Calculated properties

Crystal, Symmetry, System, Theory, Volume [Å³/atom], lab value
Re2NiSn, Ama2, -, PET-OMat-S (machine-learned potential), 15, -
AsSb3Se3Te3, No. 8, at 4 GPa, PBE+D3(BJ), 26, -
Au3In2Bi, No. 12, -, WC, 22, -
Ca2Cu6P5, No. 139, (001) plane strained biaxially by -2%, PET-OMat-S (machine-learned potential), 15, -
PtCu3As2, P-4m2, -, DFT-LDA, 14, -
Pt2Ni2GeSi3, P4mm, -, DFT (PBE), 14, -
cubic CdSe, No. 216, "ε_[110] = -1%, uniaxial", DFT-LDA, 27, unstrained CdSe (P63mc): volume 28.05 Å³/atom (diffraction)
cubic SrF2, No. 225, (110) plane strained biaxially by +1.6%, MACE-MPA-0 (machine-learned potential), 17, unstrained SrF2 (Fm-3m): volume 15.54 Å³/atom (diffraction)
HfSe2, No. 14, (100) plane strained biaxially by +1%, DFT (PBE), 24, -
MnSbSe2I, No. 12, FM, DFT (PBE), 28, "MnSbSe2I (C2/m): volume 27.15 Å³/atom (153 K, diffraction)"
Al4P2AsSb, No. 25, (010) plane strained biaxially by -1%, PET-OMat-S (machine-learned potential), 23, -
SiO2, No. 182, -, Tersoff (force field), 17, SiO2 (P3221): volume 12.55 Å³/atom (diffraction)
ZnCdNi4O8, I-4m2, -, PET-OMat-S (machine-learned potential), 11, -
NaLiW2O4, No. 12, "ε_[010] = +1.5%, uniaxial", DFT (PBEsol), 10, -
NiAg, P-6m2, -, PET-OMat-S (machine-learned potential), 14, -
Nb3Co2Ni2Si5, No. 25, -, MACE-MPA-0 (machine-learned potential), 15, -
LiFeP, P4/nmm, -, PET-MAD-S 1.6 (machine-learned potential), 13, -
In3Ga2AlAs6, No. 5, -, r2SCAN+D3(BJ), 25, -
Y3InO, No. 221, -, DFT (PBEsol), 21, -
Hf9Mn4P, No. 194, -, DFT (PBE), 18, -
ZrNbO4, No. 115, -, MACE-MPA-0 (machine-learned potential), 11, -
WS2, No. 136, -, PET-OMAD-S (machine-learned potential), 18, WS2 (R3m): volume 17.74 Å³/atom (diffraction)
FePd2Pt, No. 69, magnetic moments reversed on every other (100) plane, DFT (PBE), 15, -
TaW2MoSe8, No. 25, -, PBE+D3(BJ), 20, -
Mn6FeNi7, No. 123, (001) plane strained biaxially by -4.5%, SevenNet-0 (machine-learned potential), 12, -
NbMn, No. 166, -, DFT-LDA, 14, -
In4GaAlP6, No. 8, -, DFT (PBEsol), 24, -
Ga3Al3NAs5, No. 25, (001) plane strained biaxially by -0.8%, DFT (PBE), 21, -
TiNbSi4, F222, -, DFT (PBEsol), 14, -
SnPbGe2, Pmm2, -0.8% biaxial strain in the (100) plane, PET-OMAD-S (machine-learned potential), 30, -
PtTe, No. 166, "ε_[1-100] = +1%, uniaxial", PBE+D3(BJ), 22, unstrained PtTe (R-3m): volume 22.65 Å³/atom (diffraction)
In6AlAs7, R3m, -, LAK, 29, -